Simulation summary

- InBi [P63/mmc]: PBE+D3(BJ) atomic volume 30.2 Å³ per atom [measured: InBi (P4/nmm): volume = 29.88 Å³/atom (diffraction)]
- PdPt5 [P-6m2, hexagonal]: LDA atomic volume 14.8 Å³ per atom
- Sr2TiNbO6 [P4/mmm, tetragonal], biaxially strained by -1.2% in the (110) plane: MACE-MPA-0 (machine-learned potential) atomic volume 12.8 Å³ per atom
- MnNbSn2 [P2_1, monoclinic]: GGA-PBEsol atomic volume 18.6 Å³ per atom
- wurtzite cadmium(II) telluride: GGA-PBEsol atomic volume 33.9 Å³ per atom [measured: CdTe (F-43m): volume = 34.01 Å³/atom (diffraction)]
- AlBNSb [R3m, rhombohedral]: PET-OMat-S (machine-learned potential) atomic volume 14.9 Å³ per atom
- ordered Na1.5Li1.5P [P3m1, trigonal]: RPBE atomic volume 20.4 Å³ per atom
- stannous sulfide [Imm2, orthorhombic], biaxially strained by -1.2% in the (010) plane: optB88-vdW atomic volume 25.2 Å³ per atom [measured: unstrained SnS (Pnma): volume = 24.31 Å³/atom (diffraction)]
- BaPbTiSnO6 [I-4m2]: SevenNet-l3i5+D3(BJ) (machine-learned potential) atomic volume 13.3 Å³ per atom
- PbSiGe2 [P3m1, trigonal]: GGA-PBEsol atomic volume 26.0 Å³ per atom
- Co5Cu3 [P-6m2], +2.4% biaxial strain in the (0001) plane: GGA-PBE atomic volume 11.7 Å³ per atom
- Cu3PBi [Pmm2, orthorhombic]: PET-OMat-S (machine-learned potential) atomic volume 18.5 Å³ per atom
- Zr2AsN2 [I4/mmm, tetragonal], at 2 GPa: r²SCAN atomic volume 16.2 Å³ per atom
- bixbyite diindium trioxide: GGA-PBE atomic volume 13.7 Å³ per atom [measured: volume = 12.94 Å³/atom (diffraction)]
- YHg [Pm-3m, cubic]: r²SCAN atomic volume 25.5 Å³ per atom [measured: volume = 24.92 Å³/atom (diffraction)]
- HfNbIr2O8 [C2/m, monoclinic], +1% uniaxial strain parallel to [001]: GGA-PBE atomic volume 11.7 Å³ per atom